First-principles data

1. ordered ZnSe0.5Te0.5 (space group R3m, #160): HSE06@PBE calculated energy band gap 1.4 eV [measured: ZnSe0.5Te0.5 (alloy, F-43m): band gap = 2.12 eV]
2. SnSSe, sheet, +1.2% uniaxial strain along a shortest lattice vector: GLLB-SC calculated energy band gap 1.8 eV
3. ordered W0.25Mo0.75Te2 (space group Imm2, #44), +2.4% uniaxial strain along [001]: rev-vdW-DF2 calculated energy band gap 0.7 eV
4. MnFeTe2, sheet: HSE06 calculated energy band gap 0.0 eV
5. rutile molybdenum dioxide: PBEsol+U calculated energy band gap 0.0 eV
6. rock-salt lead(II) telluride (space group Fm-3m, #225), -2.4% uniaxial strain along [001]: PBE0 calculated energy band gap 1.6 eV [measured: unstrained PbTe (Fm-3m): band gap = 0.3 eV (approximate)]
7. rock-salt SrTe (space group Fm-3m), +3% biaxial strain in the (001) plane: PBEsol calculated energy band gap 1.7 eV [measured: unstrained SrTe (Fm-3m): smallest direct gap = 3.6 eV (optical spectroscopy)]
8. ordered In0.5Ga0.5S (space group Pmn21, #31), on the lattice of InGaSe2: WC calculated energy band gap 1.3 eV
9. rock-salt RbCl (space group Fm-3m), at 1.5 GPa: GW (G0W0 from LDA) calculated energy band gap 7.9 eV [measured: RbCl (rocksalt, Fm-3m) at ambient pressure: band gap = 8.2 eV (80 K, direct, Γ15(3/2)-Γ1 interband threshold, optical absorption)]
10. ordered Si0.5Ge0.5 (space group P-6m2, #187), -1.5% biaxial strain in the (10-10) plane, other dimensions held: GW (G0W0 from PBE) calculated energy band gap 0.7 eV [measured: Si0.5Ge0.5 (alloy, amorphous): optical gap = 1.43 eV (film, hydrogenated a-Si,Ge:H, about 50 at.% Ge, magnetron sputtered, Tauc plot)]
11. WMo2S6 (space group Cm, #8), -0.75% uniaxial strain along [010]: HSE06@PBE calculated energy band gap 1.3 eV
12. NaLiClBr (space group R3m, #160), at 1.5 GPa: GW (G0W0 from PBE) calculated energy band gap 7.2 eV
13. Zr4Co7Ge6 (space group Im-3m): PBE+rVV10L calculated energy band gap 0.0 eV
14. Al2NP (space group P3m1, #156), +2% biaxial strain in the (0001) plane, other dimensions held: HSE06 calculated energy band gap 0.3 eV
15. BST50 (space group P4mm, #99), +2.4% uniaxial strain along [100], other dimensions held: PBE0 calculated energy band gap 4.0 eV [measured: BaSrTi2O6 (alloy, Pm-3m): band gap = 3.46 eV (film, optical absorption edge)]
16. Pb2Ge3Si3 (space group Cm): PBEsol calculated energy band gap 0.0 eV